Q: What does r2SCAN+rVV10 give for EuCuScTe<sub>3</sub> in Cmcm, no. 63?
A: The theoretical electronic band gap is 0.06 eV.

Task: estimate the HSE result for CsRbThBr<sub>6</sub> in I-4, no. 82.
Answer: theoretical electronic band gap 5.40 eV

Experimentally, MoF3 (Pm-3m) has a volume of 14.81 Å³/atom (diffraction).
Task: estimate the HSE result for MoF<sub>3</sub> (molybdenum trifluoride) in Cmmm, no. 65.
Answer: volume per atom 16.3 Å3/atom

Q: What does HSE give for Ag2CdO4 in I41/a?
A: The theoretical electronic band gap is 2.15 eV.

Task: estimate the r²SCAN result for Ag<sub>7</sub>O<sub>8</sub> in Pm-3, no. 200.
Answer: magnetization M 0.00 μ_B/atom

Task: estimate the r²SCAN result for Na<sub>2</sub>CrOsO<sub>6</sub> in R-3, no. 148.
Answer: theoretical electronic band gap 0.00 eV

Q: What does r²SCAN give for Na7LiGe2O8 in P-1?
A: The ρ is 3.15 g/cm^3, the signed distance to the hull of all other phases (positive above) is 8 meV per atom and the cohesive energy of the solid is 4.10 eV per atom.

As measured, NaNbO2 (P63/mmc) has a volume of 11.01 Å³/atom (diffraction).
Q: What does HSE give for NaNbO<sub>2</sub> in P6<sub>3</sub>/mmc, no. 194?
A: The volume per atom is 10.8 Å3/atom.

Task: estimate the r²SCAN result for Ta<sub>2</sub>Os<sub>2</sub>Ga in R-3m, no. 166.
Answer: E<sub>form</sub> -0.24 eV per atom

Task: estimate the PBE0 result for SrSiF6 in F-43m.
Answer: theoretical electronic band gap 10.87 eV

Task: estimate the r²SCAN result for La<sub>4</sub>YS<sub>4</sub>Cl in C2/m, no. 12.
Answer: volume per atom 24.5 Å3/atom

Q: What does r2SCAN+U give for Na<sub>2</sub>Mn<sub>2</sub>GaO<sub>4</sub>F in R-3m, no. 166?
A: The maximum atomic magnetic moment μ<sub>max</sub> is 3.90 μ_B, the magnetic polarization J is 0.00 T and the energetic preference for ferromagnetism over the lowest-lying alternative ordering is -195.8 meV per magnetic atom.

Task: estimate the r2SCAN+rVV10 fit to orders result for CsOsCl<sub>6</sub> in R-3, no. 148 (transition: Néel).
Answer: Curie-Weiss temperature from energy mapping -129 K, spin-wave bandwidth (total-energy mapping method) 21 meV and magnon speed from a fit to the energies of magnetic configurations 12.0 km/s

Task: estimate the r²SCAN result for double perovskite Ba<sub>2</sub>MgMoO<sub>6</sub>.
Answer: ρ 6.14 g/cm^3, signed distance to the hull of all other phases (positive above) -38 meV per atom and cohesive energy of the solid 5.74 eV per atom

Task: estimate the HSE result for Ga<sub>2</sub>SnAs<sub>2</sub>Se in R3m, no. 160.
Answer: theoretical electronic band gap 0.38 eV

Task: estimate the constrained RPA (on r2SCAN's bands without spin) result for ThVO<sub>4</sub> in P4/nmm, no. 129 (bands: r2scan).
Answer: U_cRPA (frontier d bands) 4.1 eV, cRPA U/W ratio of the frontier d bands 3.77 and energy cost of moving an electron between two ions divided by the hopping broadening of its orbitals 4.00